Simulation summary

## tetragonal FeI$_4$Li [#112]
r2SCAN+U results
net magnetization: 0.00 μB per atom

## tetragonal mercury selenogallate [#121]
HSEsol results
formation energy: -0.61 eV/atom

## cubic potassium trifluorocuprate(II) [#221]
r2SCAN results
net magnetization: 0.20 μB per atom

## hexagonal COsTc$_2$ [#187]
r2SCAN results
density: 13.82 g cm⁻³
ΔE vs. competing phases: 14 meV per atom
energy of cohesion: 7.13 eV/atom
density of states at the Fermi energy: 0.45 per eV per atom

## monoclinic NaO$_4$Pd$_2$ [#6]
r2SCAN results
atomic volume: 13.2 Å³ per atom

## Lu5Ni13 [R-3m]
PBE results
max. atomic moment: 0.16 Bohr magnetons
μ_0M_s: 0.05 T
modulus of the electron spin polarization P(E$_F$): 31 %
lowest energy among non-FM spin configurations, referenced to FM: 1 meV per magnetic atom

## beta-nickel monohydride
PBEsol results
density: 8.02 g cm⁻³
density of states at the Fermi energy: 0.38 per eV per atom

## tetragonal CoK$_5$O$_2$S [#123]
a test of r2SCAN+rVV10's magnetic order (no splitting calculated) results
HSE06 mean altermagnetic band splitting: 0.000 eV

## MnP-type cobalt monoarsenide
r2SCAN results
formation energy: -0.19 eV/atom
measured: formation enthalpy = -56.9 kJ/mol

## rhombohedral Ba$_2$CrNbO$_6$ [#166]
r2SCAN results
density: 6.21 g cm⁻³
ΔE vs. competing phases: 48 meV per atom
energy of cohesion: 6.11 eV/atom

## orthorhombic KLaSn [#62]
r2SCAN results
density: 4.19 g cm⁻³
energy of cohesion: 3.20 eV/atom

## orthorhombic BNbReTa [#63]
r2SCAN results
formation energy: -0.59 eV/atom

## tetragonal zinc carbodiimide [#119]
r2SCAN+rVV10 results
bulk modulus: 94 GPa

## monoclinic F$_6$LiNiSr [#9]
r2SCAN+U results
atomic volume: 13.0 Å³ per atom

## orthorhombic As$_4$Fe$_3$K$_2$ [#72]
r2SCAN results
calculated direct band gap: 0.30 eV

## rhombohedral Cr$_2$Se$_6$V$_3$ [#146]
r2SCAN results
density: 5.72 g cm⁻³
ΔE vs. competing phases: 25 meV per atom
energy of cohesion: 4.23 eV/atom

## Ba2NF [R-3m]
HSE06 results
net magnetization: 0.00 μB per atom

## tetragonal BCNiZr [#129]
r2SCAN results
bulk modulus: 227 GPa

## Ce2IrPt4Si3 [Ibam]
r2SCAN results
formation energy: -1.15 eV/atom

## AuInTeSe [Pbam]
PBEsol results
net magnetization: 0.00 μB per atom

## PbB2O3F2 [Iba2]
r2SCAN+rVV10 results
formation energy: -2.61 eV/atom

## TiKF₅ [Imma]
r2SCAN results
net magnetization: 0.00 μB per atom

## rhombohedral Cs$_3$Sn$_4$Tl [#160]
PBE results
formation energy: -0.20 eV/atom

## YCuSi [P63/mmc]
r2SCAN results
atomic volume: 18.6 Å³ per atom
measured: volume = 18.49 Å³/atom (diffraction)